First-principles data

Crystal	Space group	Case	Theory	Remark	Result	experimental value
TlPO3	P-421c	-0.5% uniaxial strain along [001]	GGA-PBEsol	-	calculated direct gap E_g,dir 3.398 eV	-
Sb2PCl	P3m1	at 1.5 GPa	LAK	doubtful	DOS near E_F (about ±0.4 eV) 0.311 states/eV per atom	-
Ru4GeSi	P-6m2	-	GGA-PBEsol	-	DOS near E_F (about ±0.2 eV) 1.349 states/eV per atom; spin polarisation in the vicinity of the Fermi level -19.12 %; largest local spin magnetic moment μ_spin 0.429 Bohr magnetons	-
HfTi3O8	Cm	-1.5% (100) biaxial strain	GGA-PBE	doubtful	hole eff. mass (directional harmonic avg.) 3.810 m₀	-
AlSb	F-43m	-2.4% biaxial strain in the (001) plane	GGA-PBE	without LO-TO splitting	highest-frequency Γ mode without LO–TO splitting 316 cm⁻¹	unstrained AlSb (F-43m): highest zone-centre phonon 319 cm⁻¹ (infrared reststrahlen reflectivity)
LaCuOSe (lanthanum copper oxyselenide)	P4/nmm	-1.5% (110) biaxial strain	GGA-PBEsol	without LO-TO splitting	highest-frequency Γ mode without LO–TO splitting 457 cm⁻¹	-
AgFeNiAl	F-43m	-	GGA-PBE	-	volume per atom 13.8 A^3/atom	-
IrCu6Al	R-3m	-3% (0001) biaxial strain	RPBE	-	DOS near E_F (about ±0.2 eV) 0.494 states/eV per atom	-
cubic perovskite potassium metatantalate	-	+2% (001) biaxial strain	vdW-DF-cx	-	total energy per atom referenced to zero strain 14.37 meV atom⁻¹; half-trace of the in-plane stress tensor (compression negative) 8.860 GPa	-
WMo3O12	Pm	+2% uniaxial strain along [100]	r2SCAN meta-GGA	-	calculated electronic band gap 2.09 eV	-
Nb2Mo4Co7	R3m	-	r2SCAN meta-GGA	-	magnetization M 0.91 μ_B/atom	-
W3MoS8	P-6m2	-	GFN1-xTB (tight binding)	-	m_e* 0.89 m₀	-
Sc2Cl3Br3	R3	-	vdW-DF-cx	doubtful	m_e* 2.22 m₀	-
CeB6 (cerium hexaboride)	Pm-3m	+1% strain along [111], no Poisson relaxation	PBEsol+D3(BJ)	doubtful	DOS near E_F (about ±0.2 eV) 0.701 states/eV per atom; spin polarisation in the vicinity of the Fermi level 60.45 %	-
ZnAl2	P-3m1	-	DFT-LDA	-	lowest optical phonon frequency at Γ (imaginary shown as negative) 91.77 cm⁻¹	-
SiGe	P-6m2	+2.4% biaxial strain in the (10-10) plane, other dimensions held	GFN1-xTB (tight binding)	without LO-TO splitting	highest-frequency Γ mode without LO–TO splitting 398 cm⁻¹	Si0.5Ge0.5 (diamond-type random alloy, Fd-3m): highest zone-centre phonon 490 cm⁻¹ (film, 300 K, Raman scattering)
W2MoO9	Cmmm	shear strain of +1.12% between the [010] and [100] directions	PBE0@PBE	-	calculated electronic band gap 2.47 eV	-
hcp elemental magnesium	-	-1.5% (10-10) biaxial strain	DFT-LDA	-	DOS near E_F (about ±0.2 eV) 0.398 states/eV per atom	-
CdZnO2	Pmc21	-	WC	-	enthalpy of formation -1.37 eV/atom	-
zinc-blende CuCl	F-43m	-	GGA-PBEsol	without LO-TO splitting	highest-frequency Γ mode without LO–TO splitting 167 cm⁻¹	highest zone-centre phonon 173 cm⁻¹ (single crystal, 80 K, Raman)
SrVN2	P21/c	-	r2SCAN meta-GGA	-	a-axis lattice constant 6.284 angstrom; lattice parameter b 7.359 angstrom; cell length c 5.675 angstrom; mass density 4.608 g/cm3; mean nearest-neighbor separation 2.011 angstrom; β (conventional cell) 113.8 degrees	-
MgGeAs2 (magnesium germanium diarsenide)	P3m1	-	PET-OMAD-S (machine-learned potential)	-	volume per atom 25.2 A^3/atom	-
ScAlN2	P3m1	at 15 GPa	r2SCAN meta-GGA	-	total (electronic + ionic) dielectric constant 57.6	-
ferroelectric sodium nitrite	-	-	GGA-PBEsol	-	total (electronic + ionic) dielectric constant 5.0	static permittivity 8 (single crystal, 300 K, largest value)